{"formula": "Pt", "case": "neutral N in an interstitial position, 27-atom cell", "xc": "r2SCAN", "remark": "doubtful", "average DOS within approximately ±0.4 eV of the Fermi level [states/eV per atom]": 1.235}
{"formula": "(1 1 0) B2 HfCo surface", "sg": "Pm-3m, No. 221", "case": "11.0 Å film", "xc": "PBE", "remark": "not the ground state", "magnetization M [μB per atom]": 0.2}
{"formula": "In4Al2As5Sb", "sg": "P1", "case": "Ge substituting for Al (site 1 of 2), 1 in 4", "xc": "LDA", "remark": "doubtful: it includes the strain energy of another functional's geometry", "energy of substitution [eV]": 1.4}
{"formula": "FePtNi6 intermetallic", "sg": "P4/mmm, No. 123", "case": "neutral Ni-on-Pt antisite, 32-atom cell, from the pure elements", "xc": "TPSS", "remark": "doubtful: it includes the strain energy of another functional's geometry", "defect formation energy [eV]": 0.5}
{"formula": "(1 1 0) SiO2 surface", "sg": "I-4, No. 82", "case": "18.8 Å film", "xc": "PBE0@PBE", "calculated energy gap [eV]": 6.4, "expt.": "bulk SiO2 (amorphous, fused silica): band gap 9.0 eV (298 K)"}
{"formula": "PdPtTe4O10", "sg": "P-1, No. 2", "case": "atomically thin sheet, 2 layers", "xc": "HSE06", "CBM depth below vacuum [eV]": 3.4}
{"formula": "SrCaH4 (strontium calcium hydride)", "sg": "Pmc21, No. 26", "xc": "PBEsol", "K0 [GPa]": 45}
{"formula": "GeP3", "sg": "R-3m", "case": "(10-11) surface, 10.3 Å film", "xc": "PBE", "work function Φ [eV]": 4.4}
{"formula": "Sr7Mg intermetallic", "sg": "P-6m2, No. 187", "xc": "PBE", "mean atomic volume [Å³/atom]": 50}
{"formula": "NbWSe2Te2", "sg": "P3m1, No. 156", "xc": "PBE+D3(BJ)", "a [Å]": 3.451, "unit cell dimension c [Å]": 13.20}
{"formula": "Mg4GeSiO8", "sg": "P3m1, No. 156", "case": "neutral missing Mg atom (site 2 of 2), 28-atom cell, from the pure elements", "xc": "LDA", "remark": "doubtful: it includes the strain energy of another functional's geometry", "defect formation energy [eV]": 10.8}
{"formula": "TaNbO5 (tantalum niobium oxide)", "sg": "Cm, No. 8", "case": "(0 1 0) facet, 3.9 Å film", "xc": "PBE0@PBE", "CBM depth below vacuum [eV]": 3.0}
{"formula": "SrSO3", "sg": "P21/m", "case": "(010) surface, 15.7 Å film", "xc": "PBEsol", "⟨dNN⟩ [Å]": 1.740, "distance between the top and bottom atomic planes of the slab [Å]": 15.33, "minimum interatomic distance [Å]": 1.515}
{"formula": "KHgAs", "sg": "P63/mmc", "case": "(11-20) surface, 4.5 Å film", "xc": "PET-MAD-S 1.6 (machine-learned potential)", "surface energy per unit area [J/m^2]": 0.4}
{"formula": "TaW2 intermetallic", "sg": "Fmmm, No. 69", "case": "(0 0 1) facet, 20.3 Å film", "xc": "r2SCAN", "average DOS within approximately ±0.2 eV of the Fermi level [states/eV per atom]": 0.519}
{"formula": "TiOsP (titanium osmium phosphide)", "sg": "P-62m, No. 189", "xc": "PBE", "average DOS within approximately ±0.4 eV of the Fermi level [states/eV per atom]": 0.613}
{"formula": "Tl2Ga2Se3Te", "sg": "P3m1", "xc": "HSE06", "calculated HOMO-LUMO gap [eV]": 0.134}
{"formula": "(0 1 0) Pb5S3Se2 surface", "sg": "Immm, No. 71", "case": "9.2 Å film", "xc": "TPSS", "CBM depth below vacuum [eV]": 3.5}
{"formula": "NbBiCl", "sg": "P3m1", "case": "sheet, 2 layers", "xc": "rev-vdW-DF2", "remark": "doubtful", "work function Φ [eV]": 4.2}
{"formula": "Ti5Nb", "sg": "Cm", "case": "(010) surface, 8.5 Å film", "xc": "PBE", "surface energy per unit area [J/m^2]": 1.9}
{"formula": "PbZnS2 (lead zinc sulfide)", "sg": "R3m, No. 160", "case": "As replacing S (3-fold site), 1 in 14", "xc": "rev-vdW-DF2", "remark": "doubtful", "net magnetic moment of the simulation cell (spin only) [Bohr magnetons]": 0.481, "maximum local spin moment [Bohr magnetons]": 0.123}
{"formula": "(1 0 0) LaSi2TaO8 surface", "sg": "I-4m2, No. 119", "case": "10.3 Å film", "xc": "HSE06", "VBM depth below vacuum [eV]": 8.1}
{"formula": "Ga2Al3As4Sb", "sg": "R3m, No. 160", "case": "Si replacing Al (site 1 of 3), 1 in 12", "xc": "PBEsol", "remark": "doubtful", "energy of substitution [eV]": 1.6}
{"formula": "Ca2SbCl", "sg": "P3m1, No. 156", "xc": "PET-MAD-S 1.6 (machine-learned potential)", "arithmetic mean of the Voigt and Reuss shear moduli [GPa]": 6.57, "E_VRH [GPa]": 18.33, "stiffness matrix element C11 [GPa]": 46.41, "stiffness matrix element C12 [GPa]": 19.30, "stiffness matrix element C13 [GPa]": 20.02, "stiffness matrix element C33 [GPa]": 48.89}
{"formula": "(1 0 1) body-centered tetragonal C surface", "case": "6.5 Å film, hydrogen-capped", "xc": "r2SCAN+D4", "remark": "doubtful: it includes the strain energy of another functional's geometry", "γ (relative to bulk and molecular H2) [J/m^2]": -0.475}
{"formula": "CsYCdN2 (cesium yttrium cadmium nitride)", "sg": "P-4m2, No. 115", "xc": "r2SCAN", "mean atomic volume [Å³/atom]": 25}
{"formula": "YF3", "sg": "P-3m1", "case": "(10-10) surface, 13.6 Å film", "xc": "PBE", "CBM depth below vacuum [eV]": 1.5}
{"formula": "MoN (molybdenum nitride)", "sg": "P63/mmc, No. 194", "case": "(11-20) facet, 7.1 Å film", "xc": "LDA", "remark": "doubtful: it includes the strain energy of another functional's geometry", "surface energy per unit area [J/m^2]": 3.0}
{"formula": "(1 1 0) cubic BN surface", "case": "15.3 Å film", "xc": "LDA", "calculated smallest valence-to-conduction band gap at the same k-point [eV]": 2.927, "expt.": "BN (hexagonal (h-BN), P63/mmc): smallest direct gap 6.45 eV (film, doped, 300 K, photocurrent excitation spectroscopy)"}
{"formula": "TiMoFe2 intermetallic", "sg": "P4/mmm, No. 123", "case": "(1 1 0) facet, 4.2 Å film", "xc": "PBE", "⟨dNN⟩ [Å]": 2.403, "distance between the top and bottom atomic planes of the slab [Å]": 2.158, "minimum interatomic distance [Å]": 2.376}
{"formula": "zinc-blende MgSe", "sg": "F-43m", "case": "I substituting for Se, 12.5% I", "xc": "PBE0", "remark": "doubtful: the moment doesn't fit the electron count, so bands are partly filled on this k-mesh", "calculated widest gap in the density of states around EF [eV]": 2.074, "calculated HOMO-LUMO gap [eV]": 0.000, "net magnetic moment of the simulation cell (spin only) [Bohr magnetons]": 0.750, "maximum local spin moment [Bohr magnetons]": 0.019, "expt.": "undoped MgSe (zincblende, F-43m): band gap 4.0 eV"}
{"formula": "LaCuSb2 (lanthanum copper antimonide)", "sg": "P4/nmm, No. 129", "xc": "r2SCAN", "average DOS within approximately ±0.4 eV of the Fermi level [states/eV per atom]": 0.270}